Computed values

| Formula | Symmetry | System | Theory | Result | expt. |
|---|---|---|---|---|---|
| CsSiBS4 | I-4, tetragonal | - | r²SCAN | G-modulus 8 GPa; tensile modulus 20 GPa | - |
| 2H-molybdenum(IV) sulfide | - | temperature: 300 | r2SCAN+D4 | κL along the highest-κ direction at room temperature (r2SCAN, BTE) 100.22 W/mK; directionally averaged lattice thermal conductivity κl at room temperature for a monoisotopic composition (Peierls–Boltzmann equation, r2SCAN) 79.49 W/mK; four-phonon contribution to the total scattering rate of heat-carrying phonons at room temperature (BTE, r2SCAN) 2.0 %; phonon mean free path at which the normalized cumulative κL reaches 0.5 (BTE with r2SCAN, T = 300 K) 163.6 nm; a-axis lattice thermal conductivity at room temperature (r2SCAN, phonon BTE) 100.22 W/mK; phonon thermal conductivity along b at room temperature from r²SCAN Boltzmann transport calculations 100.22 W/mK | thermal conductivity = 50 W/(m K) (in the basal plane, bulk) |
| LaMgAlS4 | Imma | - | r²SCAN | bulk elastic modulus 71 GPa | - |
| LiBePS4 | I-4, tetragonal | - | r²SCAN | ρ_calc 2.17 g/cm³; decomposition energy ΔEd (compound minus competing phases) 2 meV/atom; E_coh per atom 3.78 eV per atom | - |
| FeRu3Si4 | R3 | - | r²SCAN | formation energy per atom -0.54 eV per atom | - |
| Cu2HgSnSe4 | P-4m2, tetragonal | - | r2SCAN+rVV10 | cell volume per atom 24.6 Å³ per atom | Cu2HgSnSe4 (I-42m): volume = 24.25 Å³/atom (diffraction) |
| RbCrVO3F3 | Pnma, orthorhombic | - | r2SCAN+U | calculated energy band gap 1.72 eV | - |
| Sc2Ni2SnTe | P-4m2, tetragonal | temperature: 300 | Boltzmann equation in r2SCAN+rVV10 | r²SCAN+rVV10 κl,avg at room temperature 11.5 W/mK; 300 K lattice thermal conductivity (LTC) in the lowest-κ direction from r2SCAN Boltzmann transport calculations 11.45 W/mK; highest-to-lowest directional ratio of lattice thermal conductivity κl at room temperature obtained by solving the BTE with r2SCAN force constants 1.02; average phonon broadening relative to mode frequency at room temperature from the BTE with the r2SCAN functional 0.53 %; fraction of the phonon thermal conductivity carried by interband tunneling at room temperature (r2SCAN BTE) 0.74 % | - |
| ZrNb2O | P4/nmm | - | r²SCAN | formation energy per atom -1.35 eV per atom | - |
| MgTe | P63/mmc | temperature: 900, bands: hse06, carriers: electrons, doping: 19 | AMSET without the carriers' screening of phonons (r2SCAN's bands fitted to HSE06's, with spin-orbit coupling) | AMSET-predicted Seebeck coefficient α at 900 K for 10¹⁹ cm⁻³ electron doping -352 μV/K; maximum n-type power factor at 900 K (AMSET) 12.7 μW/(cm K²); peak n-type thermoelectric power factor S²σ at 900 K along the most favorable axis, from AMSET 13.5 μW/(cm K²); best-to-worst-axis S²σ ratio at 900 K from AMSET, at the electron concentration that maximizes the best-axis S²σ 1.1; maximum n-type thermoelectric figure of merit at 900 K for an assumed κL 0.68 | - |
| K5Li2Sr2Te3 | P-3m1, trigonal | - | r2SCAN+rVV10 | G-modulus 4 GPa; tensile modulus 11 GPa | - |
| Mg2Ti3O8 | Pmn21 | - | r2SCANh | magnetization M 0.00 μB per atom | - |
| Be2PN3 | Cmc21, orthorhombic | temperature: 300 | r²SCAN | κL along the highest-κ direction at room temperature (r2SCAN, BTE) 134.28 W/mK; directionally averaged lattice thermal conductivity κl at room temperature for a monoisotopic composition (Peierls–Boltzmann equation, r2SCAN) 113.27 W/mK; four-phonon contribution to the total scattering rate of heat-carrying phonons at room temperature (BTE, r2SCAN) 2.8 %; phonon mean free path at which the normalized cumulative κL reaches 0.5 (BTE with r2SCAN, T = 300 K) 132.7 nm; a-axis lattice thermal conductivity at room temperature (r2SCAN, phonon BTE) 94.04 W/mK; phonon thermal conductivity along b at room temperature from r²SCAN Boltzmann transport calculations 110.88 W/mK | - |
| ZnGaAl2 | P4/mmm, tetragonal | - | r2SCAN+rVV10 | magnetization M 0.00 μB per atom | - |
| (310) Mo2Pt surface | Cmcm, orthorhombic | - | r²SCAN | E_vac − EF 4.56 eV | - |
| Ti3RuOs2 | P-3m1 | - | phonons alone in r2SCAN, at 300 K | r2SCAN electron mean free path at room temperature 51.3 nm | - |
| (10-1) MgPdO3 surface | C2/m, monoclinic | - | r2SCAN+rVV10 | γ_surf 1.58 J/m2 | - |
| BaLa2O2F4 | I4/mmm, tetragonal | - | r²SCAN | αV/3 at room temperature (r2SCAN, full QHA) 17.2 ppm/K; percentage of the positive CTE contribution offset by negative-Grüneisen modes at room temperature (r2SCAN) 0.00 %; mean linear CTE mismatch with 17 × 10⁻⁶/K at room temperature (r2SCAN) 1.6 ppm/K | - |
| Li3Ti4O8 | P-4m2, tetragonal | wavelength: 555, thickness: 200 | PBEsol | minimum plasma energy over polarizations 0.90 eV; plasma frequency anisotropy ωp,mid/ωp,max along the principal axes 1; photon-energy span of the optically clear window above the lowest-lying plasmon mode 0.58 eV; optical reflectivity at a wavelength of 555 nm 9 %; −Re(ε)/Im(ε) at a wavelength of 555 nm 0.00; L* 44 | - |
| CoNi4Zn2Si8 | I4/mmm, tetragonal | - | PBEsol | bulk elastic modulus 158 GPa | - |
| CdAl2S4 | Pc | - | HSE06 | calculated lowest direct bandgap 4.00 eV | CdAl2S4 (tetragonal, I-4): band gap = 4.2 eV (approximate) |
| La2CuThO6 | P4/mmm | - | r²SCAN | ρ_calc 7.70 g/cm³; decomposition energy ΔEd (compound minus competing phases) 1 meV/atom; E_coh per atom 6.74 eV per atom | - |
| CsZnTh2SbTe4 | I4/mcm, tetragonal | - | r²SCAN | formation energy per atom -1.08 eV per atom | - |
| Mn2Si13C11N4 | Cmc21, orthorhombic | - | r²SCAN | formation energy per atom -0.48 eV per atom | - |
| LaAgSe2 | P21/c, monoclinic | - | r²SCAN | cell volume per atom 25.4 Å³ per atom | - |
| Rb3KLi2Fe2F12 | P4/nmm, tetragonal | - | r²SCAN | bulk elastic modulus 50 GPa | - |
| Ag2TaNbO6 | R3, rhombohedral | - | HSE06 | εs 68.9 | AgNb0.5Ta0.5O3 (alloy): static permittivity = 285 (ceramic, at 2.4 GHz) |
| Ba3Nb5O14N | Pc, monoclinic | - | r2SCANh | calculated lowest direct bandgap 2.22 eV; calculated band gap including spin-orbit coupling 2.20 eV; ρ_calc 5.71 g/cm³; decomposition energy ΔEd (compound minus competing phases) 35 meV/atom | - |
| NaBaHgBi | F-43m, cubic | - | HSE06 | calculated energy band gap 1.05 eV | - |
| LaWB4 | Pbam, orthorhombic | - | r²SCAN | high-frequency dielectric constant ε∞ 27.46; frequency of the lowest-lying optic mode at the zone centre 85 cm-1; maximum zone-center phonon frequency with LO-TO splitting 849 cm-1 | - |
| Al3BC | P3m1, trigonal | - | r²SCAN | G-modulus 41 GPa; tensile modulus 108 GPa | - |
| AuGaS2 | Ibam, orthorhombic | - | HSEsol | cell volume per atom 21.9 Å³ per atom | - |